compound; space group; system; theory; remark; result; experimental value
PtZr₂GeSi; C2/m; -; DFT (LDA); doubtful: it includes the strain energy of another functional's geometry; formation energy from the elements -1.05 eV/atom; -
Ga₄AsSb₃; I4̄2m; Se atom occupying an As lattice site, 1 out of 4; DFT-HSE06; -; "calculated largest gap near EF 0.561 eV; calculated occupied-unoccupied gap 0.000 eV"; undoped GaAs0.25Sb0.75 (alloy, F-43m): band gap = 0.68 eV (polycrystal, 300 K, optical)
LiRbSe; P4/nmm; neutral Li antisite on the Se site, 24-atom supercell; DFT-HSE06; doubtful: the moment doesn't fit the electron count, so bands are partly filled on this k-mesh; "calculated largest gap near EF 1.213 eV; calculated occupied-unoccupied gap 0.000 eV; total magnetic moment per cell 0.750 μ_B; max. atomic spin moment ms 0.021 μ_B"; -
Fe₂La₃N₃P₂; I4/mmm; (100) face, film 5.6 angstroms in thickness; DFT-r2SCAN; doubtful: the cells may differ in a second way, such as a distortion that only some of them made, so their differences needn't come from the stated change; z_max − z_min of the slab's atomic positions 3.890 Å; -
CuZr₂P; Amm2; neutral Zr vacancy (next to 4 Cu and 3 P), 28-atom supercell; DFT (LDA); -; D(E) averaged from about 0.4 eV below to about 0.4 eV above EF 0.689 states/eV per atom; -
Ir₂Zr; I4₁/amd; (001) face, film 18.5 angstroms in thickness; HISS; -; calculated energy band gap 0.00 eV; bulk Ir2Zr (Fd-3m): band gap = 0 eV (a metal, no gap)
CuNiSrSi; P6̄m2; (112̄0) face, film 6.1 angstroms in thickness; DFT-HSE06; -; electron work function 3.19 eV; -
VNbCSn; P-3m1; neutral H interstitial, 32-atom cell; DFT (LDA); -; D(E) averaged from about 0.4 eV below to about 0.4 eV above EF 0.614 states/eV per atom; -
Si₂Sb₂Te₃S₃; P1; -; SevenNet-l3i5+D3(BJ) (machine-learned potential); -; mean atomic volume 26.9 Å³ per atom; -
chalcopyrite magnesium silicon arsenide; -; Fe atom occupying a Si lattice site, 1 out of 8; MS-PBEl; -; ΔE_sub 1.82 eV; -
InSiTe₃; P3̄1m; Mo atom occupying a Te lattice site, 1 out of 18; rVV10; -; max. atomic spin moment ms 1.466 μ_B; -
V₃CaO₈; C2/m; -; DFT-HSE06; -; max. atomic spin moment ms 0.831 μ_B; -